DFT results

[DFT-PBEsol] LuRhH₆ in R3̄m, No. 166 (remark: without LO-TO splitting): top zone-centre optical mode = 2018 1/cm
[DFT-HSE06] Mg6Pt2Ag in P-3m1 (remark: without LO-TO splitting): top zone-centre optical mode = 315 1/cm
[SevenNet-0 (machine-learned potential)] CaRh₂O₆ in P3̄1m, No. 162 (remark: without LO-TO splitting): top zone-centre optical mode = 538 1/cm
[PET-OMat-S (machine-learned potential)] NiCuAl₂ in P4/mmm, No. 123 (remark: without LO-TO splitting): top zone-centre optical mode = 346 1/cm
[SevenNet-l3i5 (machine-learned potential)] Pu₂SOBr₂ in P4̄m2, No. 115 (remark: without LO-TO splitting): top zone-centre optical mode = 257 1/cm
[MACE-MPA-0 (machine-learned potential)] GaAl₃P₃Sb in R3m, No. 160 (remark: without LO-TO splitting): top zone-centre optical mode = 390 1/cm
[DFT-HSE06] TaW5 in C2/m (remark: without LO-TO splitting): top zone-centre optical mode = 230 1/cm
[DFT-PBEsol] RuCo₂NiAl₂ in P3m1, No. 156 (remark: without LO-TO splitting): top zone-centre optical mode = 400 1/cm
[MACE-MPA-0 (machine-learned potential)] Ru₂Mn in P3̄m1, No. 164 (remark: not the ground state; without LO-TO splitting): top zone-centre optical mode = 232 1/cm
[DFT-PBEsol] Pd₃Au₂Sn₃ in R3̄m, No. 166 (remark: without LO-TO splitting): top zone-centre optical mode = 194 1/cm
[rigid-ion Morse (force field)] Ba₆SnO₈ in Fm3̄m, No. 225 (remark: without LO-TO splitting): top zone-centre optical mode = 582 1/cm
[DFT-PBEsol] BAl4As4Sb in I-4m2 (remark: without LO-TO splitting): top zone-centre optical mode = 552 1/cm
[DFT-r2SCAN] Au₂NiSn in P4/mmm, No. 123 (remark: without LO-TO splitting): top zone-centre optical mode = 155 1/cm
[DFT-PBEsol] K₂MnFeC₆N₆ in Fm3̄m, No. 225 (remark: without LO-TO splitting): top zone-centre optical mode = 2143 1/cm
[MACE-MPA-0 (machine-learned potential)] Co₅Ge in P3̄m1, No. 164 (remark: without LO-TO splitting): top zone-centre optical mode = 230 1/cm
[AM05] ScNi2 in Fd-3m (remark: without LO-TO splitting): top zone-centre optical mode = 378 1/cm
[SevenNet-0 (machine-learned potential)] RuAuF₆ in P3̄1c, No. 163 (remark: without LO-TO splitting): top zone-centre optical mode = 552 1/cm
[MACE-MPA-0 (machine-learned potential)] TaNi6Sb in P4/mmm (remark: without LO-TO splitting): top zone-centre optical mode = 236 1/cm
[DFT-PBEsol] LiAg₄ in Immm, No. 71 (remark: without LO-TO splitting): top zone-centre optical mode = 329 1/cm
[DFT-PBEsol] indium(III) arsenide in Fm3̄m, No. 225, on the lattice of InSb (remark: without LO-TO splitting): top zone-centre optical mode = 40 1/cm; vs experiment: unstrained InAs (F-43m): highest zone-centre phonon 215 cm⁻¹ (polycrystal, far-infrared reflectivity)
[PET-OMAD-S (machine-learned potential)] CdSn₃S₄ in R3̄m, No. 166 (remark: without LO-TO splitting): top zone-centre optical mode = 236 1/cm
[DFT-PBEsol] MgCd₅Se₂Te₄ in P3m1, No. 156 (remark: without LO-TO splitting): top zone-centre optical mode = 271 1/cm
[Stillinger-Weber (force field)] HgCdSeTe in P4̄m2, No. 115 (remark: without LO-TO splitting): top zone-centre optical mode = 237 1/cm
[DFT-PBEsol] YInAl₂N₄ in C2/m, No. 12 (remark: without LO-TO splitting): top zone-centre optical mode = 637 1/cm
[DFT-r2SCAN] KInS in Cmcm, No. 63 (remark: without LO-TO splitting): top zone-centre optical mode = 276 1/cm
[SevenNet-l3i5 (machine-learned potential)] Zr₅Fe in C2/m, No. 12 (remark: without LO-TO splitting): top zone-centre optical mode = 225 1/cm
[PET-OMAD-S (machine-learned potential)] HfMoNb in P3m1, No. 156 (remark: without LO-TO splitting): top zone-centre optical mode = 190 1/cm
[DFT-HSE06] BaPbScTiO6 in F-43m (remark: without LO-TO splitting): top zone-centre optical mode = 763 1/cm
[DFT-PBEsol] InAl₅As₃P₃ in P3m1, No. 156 (remark: without LO-TO splitting): top zone-centre optical mode = 451 1/cm
[DFT-PBEsol] Ti₅Mo₄Ru in P4/mmm, No. 123 (remark: without LO-TO splitting): top zone-centre optical mode = 322 1/cm
[DFT-r2SCAN] PdIr2Si2 in P-3m1 (remark: without LO-TO splitting): top zone-centre optical mode = 361 1/cm
[GFN1-xTB (tight binding)] ZnRh₇ in Fm3̄m, No. 225 (remark: without LO-TO splitting): top zone-centre optical mode = 220 1/cm